Task: estimate the rSCAN result for cubic TiSrO3.
Answer: average volume per atom 12 Å^3/atom
As measured, it has a volume of 11.85 Å³/atom (diffraction).